Calculated properties

In3GaBr3 (Pm-3m), Al substituting for Ga, 1 in 4 by LDA → N(E) within ~0.4 eV of E_F 0.287 states/eV per atom
WMoS2Se2 (P3m1), neutral missing S atom (site 4 of 4), 36-atom cell by HSE06@PBE → computed max. energy gap near E_F 0.597 eV, computed ε(lowest unoccupied) − ε(highest occupied) 0.597 eV [lab value: WMoS2Se2 (alloy, P63/mmc): optical gap 1.74 eV (nanostructure, UV-Vis absorbance)]
Ta2NbSi6 (C222) by SevenNet-0 (machine-learned potential) → formation energy -0.5 eV/atom
RuCuAl4 (P4/mmm), (101)-oriented surface, 6.7 Å film by PBEsol → computed E_gap 0.0 eV
FeNiB2 (Pmc21), (010)-oriented surface, 11.8 Å film by PBE (remark: doubtful) → N(E) within ~0.2 eV of E_F 0.692 states/eV per atom
Ag3Sb (Pmmn) by r2SCAN+D4 (remark: doubtful: it includes the strain energy of another functional's geometry) → formation energy 0.0 eV/atom [lab value: formation enthalpy 0.841 kJ/mol (extrapolated from 350–500 K, at 298 K, by a solid-state galvanic cell)]
InGaAl2P4 (P3m1), Si substituting for P (next to 4 Al), 25% Si by PBE (remark: doubtful) → total magnetization of the cell 0.306 μB, maximum site-projected spin moment 0.104 μB
Sr2TiRuO6 (P4/mmm), Sc substituting for Sr, 1 in 8 by PBE (remark: doubtful) → N(E) within ~0.4 eV of E_F 0.428 states/eV per atom
Sn3SeTe2 (C2/m), (010)-oriented surface, 13.1 Å film by PBEsol → surface energy per unit area 0.3 J/m²
orthorhombic CoP by SevenNet-l3i5 (machine-learned potential) → cell volume per atom 11 Å³/atom [lab value: volume 11.66 Å³/atom (diffraction)]
NbW3Se2S6 (Pm) by rev-vdW-DF2 → formation energy -0.8 eV/atom
MgAg (R-3m) by PET-MAD-S 1.6 (machine-learned potential) → modulus of rigidity (Hill average) 17.99 GPa, modulus of elasticity (Hill average) 48.53 GPa, elastic stiffness coefficient c11 84.45 GPa, elastic stiffness coefficient c12 39.59 GPa, elastic stiffness coefficient c13 30.47 GPa, elastic stiffness coefficient c33 112.3 GPa
delta′-Ti2N (I41/amd), (001) surface, 6.7 Å film by PBE → average nearest-neighbor distance 2.054 Å, film thickness measured between the outermost atomic centers 4.682 Å, minimum nearest-neighbour distance 1.997 Å
Zr2GeSiO8 (I-4), neutral O vacancy (next to 1 Si), 24-atom cell by PBE0@PBE → computed max. energy gap near E_F 4.122 eV, computed ε(lowest unoccupied) − ε(highest occupied) 4.122 eV
YInSc4N6 (Cmmm) by LDA → computed ε(lowest unoccupied) − ε(highest occupied) 0.169 eV
In6PAs3Sb2 (Cm), Cd substituting for In (site 2 of 6), 1 in 12 by PBEsol → N(E) within ~0.4 eV of E_F 0.342 states/eV per atom
Cd2Al4S7O (R3m) by PBEsol → cell volume per atom 18 Å³/atom
TiSiN2O (Cm) by SevenNet-0 (machine-learned potential) → Debye temperature from elastic constants 619.6 K
Ge2BiSbTe5 (Cm), (010)-oriented surface, 12.1 Å film by LDA (remark: doubtful: it includes the strain energy of another functional's geometry) → surface energy per unit area 0.3 J/m²
ordered Si0.5Sn0.5 (R3m), P substituting for Si (next to 4 Sn), 25% P by AM05 → N(E) within ~0.4 eV of E_F 0.199 states/eV per atom
LuScSi2O7 (C2) by PBE → formation energy -3.2 eV/atom
Hf3InN4 (Pm-3m), Sc substituting for Hf, 1 in 24 by PBE (remark: doubtful) → N(E) within ~0.4 eV of E_F 0.328 states/eV per atom
Hf2TiC3 (I4/mmm), (110)-oriented surface, 4.5 Å film by r2SCAN → N(E) within ~0.2 eV of E_F 0.122 states/eV per atom
IrCoNiAl3 (P4mm), Ge substituting for Al (next to 6 Al, 4 Ir and 4 Ni), 16.7% Ge by PBEsol → unit-cell parameter a 2.911 Å, length of lattice vector c 8.677 Å, average of the 14 shortest interatomic distances from the doping site 2.702 Å, per-atom volume change ΔV/V_0 0.555 %